| Crystal | Symmetry | System | Functional | Remark | Formation enthalpy [eV atom⁻¹] | measured |
|---|---|---|---|---|---|---|
| In4Sb | P-3m1 | - | vdW-DF3-opt2 | doubtful: it includes the strain energy of another functional's geometry | 0.04 | - |
| Nb2Al3Pt3 | Pmmm | 1 + 1 superlattice | PET-MAD-S 1.6 (machine-learned potential) | - | -0.68 | - |
| ScInSe2 | R3m | - | PET-OMat-S (machine-learned potential) | - | -1.18 | - |
| BaAuP | I-4m2 | - | PBEsol | - | -0.87 | - |
| SrYO2Br | I4mm | - | MACE-MPA-0 (machine-learned potential) | - | -2.98 | - |
| MgNbFeCo | P4/nmm | 1 + 1 superlattice | MACE-MPA-0 (machine-learned potential) | - | -0.03 | - |
| LaYScGaC | Pmmm | 1 + 1 superlattice | HSE06 | doubtful: it includes the strain energy of another functional's geometry | -0.52 | - |
| CuIrAl4 | P4/mmm | 1 + 1 superlattice | MS2 | doubtful: it includes the strain energy of another functional's geometry | -0.39 | - |
| Cr2TiSe4 | C2/m | - | PET-OMat-S (machine-learned potential) | - | -0.70 | - |
| ordered CaGa2Sn0.5Ge0.5 | Cmmm | - | PET-OMAD-S (machine-learned potential) | - | -0.36 | - |
| Cs2AgCuTe2 | P-6m2 | - | LDA | doubtful: it includes the strain energy of another functional's geometry | -0.55 | - |
| PtCu3 | R-3m | - | OFR2 | doubtful: it includes the strain energy of another functional's geometry | -0.06 | PtCu3 (Pm-3m): formation enthalpy = -43.19 kJ/mol (powder, direct synthesis calorimetry) |
| OsN2 | Pnnm | - | PBEsol+SOC | doubtful: it includes the strain energy of another functional's geometry | 0.31 | - |
| ScSeF | P4/nmm | - | r2SCAN | - | -2.85 | - |
| NbB2 | R-3m | - | MACE-MPA-0 (machine-learned potential) | - | -0.65 | NbB2 (P6/mmm): formation enthalpy = -251 kJ/mol (298 K) |
| SrPdAu4 | P-6m2 | - | rSCAN | doubtful: it includes the strain energy of another functional's geometry | -0.51 | - |
| ordered HfZrCSe0.5S0.5 | P3m1 | 2 + 2 superlattice | PBEsol | - | -1.38 | - |
| Zr2Sc2Co3Ga | P4mm | 2 + 2 superlattice | LDA | doubtful: it includes the strain energy of another functional's geometry | -0.42 | - |
| W2IrCo | P4/mmm | - | PBEsol | - | -0.14 | - |
| TiPtCuAu | I-4m2 | - | r2SCAN | - | -0.48 | - |
| HgSbAs | R3m | - | OFR2 | doubtful: it includes the strain energy of another functional's geometry | 0.07 | - |
| YBiO3 | P3m1 | 1 + 1 superlattice | SevenNet-0 (machine-learned potential) | - | -2.35 | - |
| Nb2CoIrNi8 | P-4m2 | 1 + 1 superlattice | PET-OMat-S (machine-learned potential) | - | -0.19 | - |
| NbCrB3 | C2/m | 2 + 2 superlattice | PBEsol | - | -0.60 | - |